First-principles data

| Crystal | Symmetry | Case | Theory | Remark | Result | measured |
|---|---|---|---|---|---|---|
| Y₂O₂S | P6₃/mmc | - | GGA-PBEsol | - | enthalpy of formation -3.3 eV atom⁻¹ | - |
| Cu₄Rh₂La | I4/mmm | - | PBEsol+DMFT | - | largest long-lived d-shell local moment in the paramagnetic state 0.197 Bohr magnetons; largest instantaneous d-shell moment m_inst 1.198 Bohr magnetons; effective mass enhancement 1.208 | - |
| SnGa₂MgAs₄ | I-42m | - | LDA | doubtful: the gap is so narrow that the bands may be inverted | hole conductivity effective mass (directional harmonic mean) 0.058 m_e | - |
| B2 ScRu | Pm-3m | - | PET-OMAD-S (machine-learned potential) | - | Poisson's ratio (Voigt–Reuss–Hill average) 0.345; longitudinal sound speed in the polycrystalline material 5.190 km/s; transverse acoustic velocity v_T in polycrystalline form 2.525 km/s; Debye temperature from elastic wave velocities 336.3 K | - |
| Ge₃Si | P3m1 | -2% biaxial strain in the (0001) plane | GFN1-xTB (tight binding) | - | cell volume per atom 23 Å3/atom | - |
| Mo₂W₃Nb₄ | P-3m1 | - | LAK | - | electronic density of states near the Fermi level (within about 0.2 eV) 0.526 states/eV per atom | - |
| LiAgGa2S4 | I-42m | +2.4% biaxial strain in the (001) plane | GGA-PBEsol | - | energy relative to the unstrained structure 5.668 meV per atom; direction-averaged in-plane stress σ_ip (positive for tension) 1.869 GPa | - |
| Al₂PtMo | P4/mmm | - | PBEsol+DMFT | - | largest long-lived d-shell local moment in the paramagnetic state 0.429 Bohr magnetons; largest instantaneous d-shell moment m_inst 1.796 Bohr magnetons; effective mass enhancement 1.337 | - |
| Ge3Si2 | R-3m | +3% biaxial strain in the (0001) plane | r²SCAN | - | energy relative to the unstrained structure 22.92 meV per atom; direction-averaged in-plane stress σ_ip (positive for tension) 5.338 GPa | - |
| In₄AsPSb₂ | I-4 | +2% uniaxial strain along [001] | Hartree-Fock | - | energy relative to the unstrained structure 2.814 meV per atom; stress along the uniaxial loading direction (positive for tension) 1.512 GPa | - |
| L10 FePt | P4/mmm | at 3 GPa | r²SCAN | - | net spin moment 1.8 Bohr magnetons per atom | FePt (P4/mmm) at ambient pressure: net moment = 1.7 μB/atom |
| Sc₄CS₃ | I4/mmm | - | GGA-PBEsol | without LO-TO splitting | ω_max(Γ) 519 cm-1 | - |
| Ra2LaMoO6 | Fm-3m | - | PET-MAD-S 1.6 (machine-learned potential) | without LO-TO splitting | ω_max(Γ) 1180 cm-1 | - |
| As₃GaN₄ | P-4m2 | - | r²SCAN | - | cell volume per atom 14 Å3/atom | - |
| Fe₂AsPTe₂ | P-1 | - | GGA-PBEsol | doubtful | hole conductivity effective mass (directional harmonic mean) 1.696 m_e | - |
| NiMo | P4/mmm | - | HISS | - | theoretical VBM–CBM gap 0.0 eV | - |
| HgTi₂Cl₄ | C2/m | at 0.5 GPa | r2SCAN+D3(BJ) | - | theoretical minimum direct energy gap 0.395 eV | - |
| SrBaTe₂ | P4/mmm | - | GGA-PBEsol | - | cell volume per atom 39 Å3/atom | - |
| AlZn₂PdGd | Imm2 | - | HSEsol | - | theoretical VBM–CBM gap 0.0 eV | - |
| AgLuSrSe₃ | Cmcm | on the lattice of SrLaAgSe3 | GGA-PBEsol | - | theoretical minimum direct energy gap 1.551 eV | - |
| inverse Heusler GaNiMn₂ | F-43m | - | r²SCAN | - | enthalpy of formation -0.2 eV atom⁻¹ | - |
| BeZn4Se3Te2 | Imm2 | -1% uniaxial strain along [010] | r2SCAN+SOC | - | cell volume per atom 24 Å3/atom | - |
| IrCoLuGe₂ | I-4m2 | on the lattice of LaCoIrGe2 | LDA | - | electronic density of states near the Fermi level (within about 0.2 eV) 0.509 states/eV per atom | - |
| Co₄NbSc | F-43m | -1% biaxial strain in the (110) plane | r²SCAN | - | lowest zone-centre optic mode frequency (negative when imaginary) 84.17 cm-1 | - |
| ZnSb₂ | I4₁22 | on the lattice of CdSb2 | r²SCAN | - | mean NN distance 2.873 Å; mean bond length between the Zn site and its 4 nearest neighbours 2.917 Å | - |
| AgCuAl2 | Pmmm | - | r²SCAN | doubtful: it includes the strain energy of another functional's geometry | enthalpy of formation -0.1 eV atom⁻¹ | - |
| NbZrGe2As2 | P4mm | - | PBEsol+DMFT | - | largest long-lived d-shell local moment in the paramagnetic state 0.075 Bohr magnetons; largest instantaneous d-shell moment m_inst 1.713 Bohr magnetons; effective mass enhancement 1.028 | - |
| Rb2InBiBr4Cl2 | P1 | - | GGA-PBEsol | doubtful | ε_s 16 | - |
| TlInCl3 | R3 | - | LDA | doubtful: it includes the strain energy of another functional's geometry | enthalpy of formation -1.1 eV atom⁻¹ | - |
| Ga₂InBaGe | Imm2 | - | r²SCAN | - | electronic density of states near the Fermi level (within about 0.2 eV) 0.260 states/eV per atom; direction-averaged Drude plasma frequency 4.492 eV; orientation-averaged ρλ product 22.95 10⁻¹⁶ Ω m² | - |
| Al₂In₂NSb₃ | P3m1 | - | GGA-PBEsol | - | bulk modulus K 55 GPa | - |
| wurtzite ZnTe | P6₃mc | - | HSE | - | lowest zone-centre optic mode frequency (negative when imaginary) 42.92 cm-1 | - |